Computed values

Crystal  Space group  Case  Theory  Remark  Result  experimental value
trigonal HfZr3P4  No. 164  +3.38% shear strain between [11-20] and [1-100]  vdW-DF-cx  -  computed band gap 0.00 eV  -
orthorhombic La4PtO8  No. 65  at 1.5 GPa  r2SCAN meta-GGA  doubtful  hole mass (harmonic mean over directions) 8.882 m_e  -
BaPb6  Cmcm  -  HSEsol  -  computed band gap 0.00 eV  -
monoclinic GaAl3As2P2  No. 6  -4.5% uniaxial strain along [010]  r2SCAN meta-GGA  -  longest distance from Al to its first shell of neighbours 2.449 Å; mean transverse strain 1.033 %  -
tetragonal Al4PAsSb2  No. 121  -  MGGAC  -  hole mass (harmonic mean over directions) 0.332 m_e  -
RbGeO  I4/mmm  -  MACE-MPA-0 (machine-learned potential)  doubtful: it relaxed to a cell whose proportions differ from the given one's by over 8%  volume 29.7 Å³/atom  -
orthorhombic Pb2Cd2S3Te  No. 38  -  HSE06 hybrid DFT  -  computed band gap 1.55 eV  -
monoclinic Pb5HgSe6  No. 12  -0.75% biaxial strain in the (001) plane  r2SCAN meta-GGA  -  volume 28.4 Å³/atom  -
trigonal PbMg7S6Se2  No. 156  -  SevenNet-l3i5 (machine-learned potential)  -  volume 25.4 Å³/atom  -
tetragonal Fe2Ni9As  No. 123  at 2.5 GPa  GGA-PBEsol  -  lattice constant a 3.493 Å; lattice constant c 10.48 Å; density 9.281 g/cm³; mean distance to the nearest neighbour 2.452 Å; shortest distance from Ni to its first shell of neighbours 2.448 Å; longest distance from Ni to its first shell of neighbours 2.503 Å  -
rhombohedral SrBi2HfO6  No. 146  -  SCAN  -  formation energy -2.40 eV/atom  -
hexagonal Sc2Co3Si  No. 194  -  r2SCAN meta-GGA  -  density 6.141 g/cm³; mean distance to the nearest neighbour 2.477 Å; lattice constant a 4.984 Å; lattice constant c 7.412 Å; mean distance from the Si site to its 6 nearest neighbours 2.366 Å  a = 4.945, c = 7.91 Å
tetragonal Sb2InSn  No. 123  -3% biaxial strain in the (001) plane  r2SCAN+D3(BJ)  doubtful  energy relative to the unstrained cell 27.76 meV/atom  -
rosiaite-type lead metaantimonate  -  -  PET-OMAD-S (machine-learned potential)  -  volume 14.7 Å³/atom  volume = 14.54 Å³/atom (diffraction)
cubic neon  No. 225  -  rVV10  -  bulk modulus 4 GPa  Ne (solid, Fm-3m): bulk modulus = 1.12 GPa (5 K, neutron scattering)
rhombohedral AgCu8In3  No. 160  -  r2SCAN meta-GGA  -  lattice constant a 4.939 Å; lattice constant c 24.57 Å; density 9.222 g/cm³; mean distance to the nearest neighbour 2.601 Å  -
monoclinic MnCo2Pt5Ni2  No. 10  -  HSE06 hybrid DFT  doubtful: the cell isn't fully relaxed  density of states within about 0.2 eV of the Fermi level 0.308 states/eV per atom; spin polarisation near the Fermi level -38.53 %; largest spin moment on one atom 4.356 μB  -
BaSbO3  Pm-3m  at 2 GPa  DFT-LDA  -  bulk modulus 148 GPa  -
tetragonal BaMgCu  No. 129  -2% biaxial strain in the (001) plane  PET-OMAD-S (machine-learned potential)  -  energy relative to the unstrained cell 3.666 meV/atom; mean in-plane stress, positive in tension -1.019 GPa  -
delafossite CuMnO2  No. 166  -  SCAN  -  net magnetic moment 1.00 μB/atom  -
monoclinic Ga2Te2ClBr  No. 8  on the lattice of Al2Te2ClBr  vdW-DF-cx  -  computed smallest direct gap 1.536 eV  -
tetragonal BaLa2MgS5  No. 140  +2% uniaxial strain along [110], other dimensions held  r2SCAN meta-GGA  -  computed band gap 1.88 eV  -
bismuth-IV  No. 64  -2.25% biaxial strain in the (010) plane  HSEsol+SOC  -  density of states within about 0.2 eV of the Fermi level 0.454 states/eV per atom  -
C7H6N4Se3  P-1  -  PET-MAD-S 1.6+D3(BJ) (machine-learned potential)  -  volume 12.9 Å³/atom  -
orthorhombic Zn2Cd2S2SeTe  No. 38  -  DFT-LDA  -  hole mass (harmonic mean over directions) 0.219 m_e  -
orthorhombic La2YMn4Sn4  No. 71  at 4 GPa  GGA-PBEsol  not the ground state  net magnetic moment 1.12 μB/atom  -
tetragonal AgCuBi  No. 139  -1.2% uniaxial strain along [100]  r2SCAN meta-GGA  -  density of states within about 0.2 eV of the Fermi level 0.401 states/eV per atom; energy relative to the unstrained cell 0.777 meV/atom; uniaxial stress, positive in tension -0.950 GPa  -
rhombohedral Mg2RhAl3  No. 166  at 10 GPa  HSE06 hybrid DFT  -  bulk modulus 139 GPa  -
double perovskite Ca2LaNbO6  -  +0.5% uniaxial strain along [001]  r2SCAN meta-GGA  -  volume 14.0 Å³/atom  -
KAgO2  C2/c  -  HSE06 hybrid DFT  -  formation energy -0.58 eV/atom  -
orthorhombic Ag3Sn5  No. 47  -  PET-MAD-S 1.6 (machine-learned potential)  without LO-TO splitting  highest zone-center phonon frequency 118 cm-1  -
tetragonal Na2MnSiSe4  No. 81  -0.5% biaxial strain in the (100) plane  MACE-MPA-0+D3(BJ) (machine-learned potential)  doubtful: the cells may differ in a second way, such as a distortion that only some of them made, so their differences needn't come from the stated change  energy relative to the unstrained cell -8.247 meV/atom; mean in-plane stress, positive in tension 0.084 GPa  -